First-principles data

| Crystal | Space group | Case | experimental value | Theory | Remark | Result |
|---|---|---|---|---|---|---|
| rock-salt zirconium mononitride | - | - | - | DFT (PBE) | without LO-TO splitting | top optical phonon 481 cm⁻¹ |
| AlGa5As6 | Cm, monoclinic | +1.6% uniaxial strain parallel to [001] | - | PBE0@PBE | - | calculated smallest direct gap 1.751 eV |
| MoGeSi | I4mm | - | - | RPBE | doubtful: the average over energy may be far from the value at the Fermi level itself, and can even change the other way | density of states within about 0.2 eV of the Fermi level 0.152 states/eV per atom |
| low-cristobalite gallium orthophosphate | - | - | a = 6.967, b = 6.967, c = 6.866 Å (diffraction, on the paper's own axes), density = 3.26 g/cm³ (orthorhombic (pseudotetragonal), metastable modification, X-ray density) | DFT (PBE) | - | lattice constant a 7.100 Å; lattice constant b 7.132 Å; lattice constant c 7.040 Å; density 3.069 g/cm³; mean distance to the nearest neighbour 1.598 Å; shortest distance from Ga to another atom 1.842 Å |
| Co2OS | P-4m2 | spins ferromagnetic | - | DFT (PBE) | - | net moment 0.5 μB per atom |
| Ni5MnPtFe7 | P4mm, tetragonal | - | - | DFT (PBEsol) | doubtful | volume 11 Å³ per atom |
| InYLiP2 | Pmmm, orthorhombic | - | - | PET-OMAD-S (machine-learned potential) | - | volume 19 Å³ per atom |
| trigonal elemental selenium | - | +2% (0001) biaxial strain | - | LAK | - | mean electron mass 0.29 electron masses |
| Co6WNb | P-6m2, hexagonal | -1.2% (0001) biaxial strain | - | AM05 | - | calculated band gap 0.0 eV |
| cubic LaTiO3 | Pm-3m | +1.2% biaxial strain in the (001) plane | - | DFT (PBEsol) | - | density of states within about 0.2 eV of the Fermi level 0.393 states/eV per atom; energy relative to the unstrained cell 3.581 meV/atom; mean in-plane stress, positive in tension 4.059 GPa |
| SnIn2Au2Sb | P-4m2, tetragonal | - | - | MACE-MPA-0 (machine-learned potential) | - | shear modulus (Hill average) 8.56 GPa; Young's modulus (Hill average) 24.52 GPa; elastic constant C11 74.18 GPa; elastic constant C12 57.27 GPa; elastic constant C13 47.98 GPa; elastic constant C33 86.74 GPa |
| zinc-blende iron mononitride | - | at 12 GPa | FeN (F-43m) at ambient pressure: volume = 9.99 Å³/atom (diffraction) | DFT (PBE) | doubtful | volume 9 Å³ per atom |